Simulation summary

HISS predicts that NiAg2CuSn4 [C2/m] has a mean atomic volume of 20.3 Å3/atom. r2SCAN predicts that Pd3Pt2Ni3 [R3m] has a mean atomic volume of 13.7 Å3/atom. MACE-MPA-0+D3(BJ) (machine-learned potential) predicts that Ag2HgSiSTe3 [Cm] has a mean atomic volume of 28.7 Å3/atom. Experimentally, C10H20MgO12 (P-1) at ambient pressure has a volume of 8.84 Å³/atom (296 K, diffraction). PET-OMat-S+D3(BJ) (machine-learned potential) gives C10H20MgO12 [P-1] (under an applied pressure of 0.5 GPa) a mean atomic volume of 8.4 Å3/atom. LDA gives PbSe3 [P21/m] a mean atomic volume of 27.3 Å3/atom. PBEsol gives Sr2PdPtAu2Al4 [Amm2] a mean atomic volume of 20.4 Å3/atom. rev-vdW-DF2 predicts that ordered NbMoSe0.5Te3.5 [P3m1] has a mean atomic volume of 25.3 Å3/atom. When C6H2F4 (P21/c) at ambient pressure is measured, the volume is 11.81 Å³/atom (173 K, diffraction). r²SCAN+rVV10 gives C6H2F4 [P21/c] (at 2 GPa) a mean atomic volume of 9.6 Å3/atom. PET-OMat-S (machine-learned potential) predicts that Y2CoNi4Ge3 [P-4m2] has a mean atomic volume of 15.6 Å3/atom. HISS predicts that Sn2CuNiPd4 [Pmmm] has a mean atomic volume of 15.0 Å3/atom. SevenNet-0 (machine-learned potential) gives Ni5Co3 [Pmm2] a mean atomic volume of 10.9 Å3/atom. PBEsol predicts that Pb3STe2 [P3m1] has a mean atomic volume of 38.5 Å3/atom. Experiment gives Te (P3221) at ambient pressure a volume of 33.77 Å³/atom (diffraction). rev-vdW-DF2 gives Te [R-3] (at 1.5 GPa) a mean atomic volume of 32.3 Å3/atom. r2SCAN predicts that ordered Mg0.25Cd0.5Hg0.25S [I-42m] (uniaxially strained by +1.6% along [100]) has a mean atomic volume of 24.9 Å3/atom. r²SCAN+rVV10 gives WCr2PtC [P4/mmm] (+1% biaxial strain in the (001) plane) a mean atomic volume of 12.8 Å3/atom. r2SCAN gives SrLi6F8 [R-3] a mean atomic volume of 10.5 Å3/atom. r²SCAN+SOC predicts that Sc4Sb2PSe [P4/mmm] has a mean atomic volume of 22.6 Å3/atom. r2SCAN gives Al2CuPt3 [P3m1] a mean atomic volume of 14.5 Å3/atom. As measured, unstrained Li6UO6 (R-3m) has a volume of 11.35 Å³/atom (diffraction). r2SCAN predicts that hexalithium uranate [R-3m] (ε_biax = +2% in the (0001) plane) has a mean atomic volume of 11.8 Å3/atom. r2SCAN predicts that Mg2SnO4 [C2/m] has a mean atomic volume of 11.4 Å3/atom. rVV10 gives CdMg3N2O [P4/mmm] a mean atomic volume of 12.2 Å3/atom. rev-vdW-DF2 predicts that hafnium trisulphide [P2_1/m] (uniaxially strained by +0.5% along [010]) has a mean atomic volume of 20.5 Å3/atom. PBEsol gives Hf3TaAu8 [Immm] a mean atomic volume of 17.5 Å3/atom. When GeSe (Pnma) is measured, the volume is 22.57 Å³/atom (diffraction). rMS-RPBEl predicts that germanium monoselenide [P6_3/mmc] has a mean atomic volume of 22.8 Å3/atom.